Computed values

According to DFT-PBE, La4Se3 [R-3m] has an atomic volume of 32 Å^3/atom. At the SevenNet-l3i5+D3(BJ) (machine-learned potential) level, RuSe2 [Pnnm] shows an atomic volume of 18 Å^3/atom. Measurements on RuSe2 (Pa-3) find a volume of 17.41 Å³/atom (diffraction). According to PET-OMat-S (machine-learned potential), ordered W₀.₅Mo₀.₅Ni [#25] (under biaxial strain of +0.8% in the (100) plane) has an atomic volume of 13 Å^3/atom. At the MACE-MPA-0 (machine-learned potential) level, Pb2FeBiO6 [Fm-3m] (at 5 GPa) (remark: not the ground state) shows an atomic volume of 14 Å^3/atom. At the DFT-r2SCAN level, S₄SnSr₂ [#40] (+1% [100] uniaxial strain) shows an atomic volume of 27 Å^3/atom. When unstrained S4SnSr2 (Ama2) is measured, the volume is 26.61 Å³/atom (diffraction). According to Stillinger-Weber (force field), ZnHg5Te6 [P31m] has an atomic volume of 33 Å^3/atom. At the DFT-PBEsol level, AuCl₂K [#38] shows an atomic volume of 25 Å^3/atom. At the PET-OMAD-S (machine-learned potential) level, delta-NTi shows an atomic volume of 9 Å^3/atom. When it is measured, the volume is 9.51 Å³/atom (diffraction). At the EAM (force field) level, Al₈CuMo₂Ni [#123] (under biaxial strain of -1.2% in the (100) plane) shows an atomic volume of 20 Å^3/atom. According to DFT-PBEsol, ZnGeN2 [P3m1] has an atomic volume of 12 Å^3/atom. Experiment gives ZnGeN2 (Pna21) a volume of 11.40 Å³/atom (diffraction). According to DFT-r2SCAN, SiGe [P63/mmc] has an atomic volume of 18 Å^3/atom. According to Stillinger-Weber (force field), HgZnS2 [P3m1] (at 2 GPa) has an atomic volume of 22 Å^3/atom.